Calculated properties

TiPdNiAl in F-43m, cubic by r2SCAN -> volume 13.8 Å³/atom
rock-salt HgTe in Fm-3m by PBEsol -> volume 27.1 Å³/atom [experimental value: HgTe (F-43m): volume = 33.50 Å³/atom (diffraction)]
half-Heusler TmPdSb by PBEsol -> volume 23.0 Å³/atom
Ca2Cu3Ga in R-3m, rhombohedral by r2SCAN -> volume 17.7 Å³/atom
Hf2ZrTaW4Si4 in Amm2, orthorhombic, 1:1 superlattice by PET-OMat-S (machine-learned potential) -> volume 16.1 Å³/atom
TiNbAl2 in P4/mmm, 3 + 3 superlattice by HSE06 -> volume 16.3 Å³/atom
FeNiZn4CdAg in Pmmm, 1 + 1 superlattice by PET-OMat-S (machine-learned potential) -> volume 14.7 Å³/atom
TaNi2Pd in Pmmn by PET-OMat-S (machine-learned potential) -> volume 13.4 Å³/atom
Fe2CoPt in P-6m2, hexagonal by optB88-vdW -> volume 12.9 Å³/atom
InBiSe2 in R-3m, rhombohedral by r2SCAN -> volume 28.7 Å³/atom
La2AuZnGe2 in P-6m2, hexagonal by PET-MAD-S 1.6 (machine-learned potential) -> volume 23.6 Å³/atom
CaMgLa2Ga8 in P-4m2, tetragonal, 1:1 superlattice by HSE06 -> volume 21.2 Å³/atom
Ni2CuAuSn8 in P4/mmm, tetragonal, 2:2 superlattice by PBEsol -> volume 21.5 Å³/atom
Ti5V in P-62m by PBEsol -> volume 16.1 Å³/atom
cubic CaF2 by r2SCAN+rVV10 -> volume 13.2 Å³/atom [experimental value: volume = 13.59 Å³/atom (diffraction)]
Y2CrFeIn in Pmma, orthorhombic, 2:2 superlattice by PBEsol -> volume 20.5 Å³/atom
Nb2Mo2C3 in R-3m, rhombohedral, 2:2 superlattice by PBEsol -> volume 11.7 Å³/atom
Ta2Te2Se3S3 in C2, monoclinic, 2:2 superlattice by PBEsol -> volume 22.6 Å³/atom
ScInNb2O8 in P2, monoclinic, 1:1 superlattice by r2SCAN -> volume 11.9 Å³/atom
LaScAl2O6 in P4/mmm, tetragonal, 1:1 superlattice by MACE-MPA-0 (machine-learned potential) -> volume 10.4 Å³/atom
ordered Hg0.5Zn0.5S in Cm, monoclinic by Stillinger-Weber (force field) -> volume 22.3 Å³/atom
CdHgSe2 in P4/mmm, 3 + 3 superlattice by r2SCAN -> volume 23.5 Å³/atom
ordered TiSe0.5S0.5 in P-3m1, trigonal, 4:4 superlattice by N12 -> volume 15.0 Å³/atom
Ti2AlO in P63/mmc by PBEsol -> volume 12.6 Å³/atom